Simulation summary

monoclinic Hf<sub>2</sub>ZrTi<sub>6</sub>CN<sub>2</sub> (Cm, monoclinic) by PET-OMat-S (machine-learned potential) -> bulk modulus B<sub>0</sub> 133 GPa
Al5P4Sb (Imm2) by PBEsol -> lowest ω<sub>opt</sub>(Γ) (< 0 if imaginary) 65.06 cm⁻¹, direction-averaged lattice contribution to the thermal conductivity at room temperature 24.48 W/mK, direction-averaged lattice contribution to the thermal conductivity at room temperature with every element isotopically pure 24.67 W/mK
trigonal KAgTiF<sub>6</sub> (P312, trigonal) by PBEsol -> mean electronic dielectric constant ε<sub>∞</sub> 2.331, n<sub>avg</sub> (long-wavelength limit, mean over directions) 1.527, optical birefringence (extraordinary minus ordinary) -0.130
tetragonal MnGaSn (I4mm, tetragonal), +1.5% biaxial strain in the (001) plane by r2SCAN -> volume 18.8 Å³/atom
orthorhombic La<sub>2</sub>RhGa (Amm2, orthorhombic) by PBEsol -> formation energy per atom -0.63 eV atom⁻¹
ZnHgSeTe (P3m1), -1.5% biaxial strain in the (001) plane by PET-OMAD-S (machine-learned potential) (remark: without LO-TO splitting) -> highest optical phonon frequency at Γ 216 cm⁻¹
trigonal HgZn<sub>7</sub>Se<sub>8</sub> (P3m1, trigonal) by RS-DDH -> calculated E<sub>g</sub>^dir 1.385 eV
orthorhombic TaNb<sub>5</sub>Cd<sub>3</sub>Ag (Amm2, orthorhombic) by r2SCAN -> formation energy per atom 0.10 eV atom⁻¹
cubic ZrFe<sub>4</sub>Au (F-43m, cubic), -1% biaxial strain in the (001) plane by HISS -> total magnetic moment per atom 1.76 μB per atom
CaLaGaSi (Amm2) by PBEsol -> formation energy per atom -0.64 eV atom⁻¹
Ir (I4/mmm) by SCAN -> volume 14.1 Å³/atom [measured: Ir (Fm-3m): volume 14.15 Å³/atom (diffraction)]
monoclinic MgVO<sub>2</sub> (C2/m, monoclinic) by WC -> highest spin magnetic moment among all atomic sites 1.933 Bohr magnetons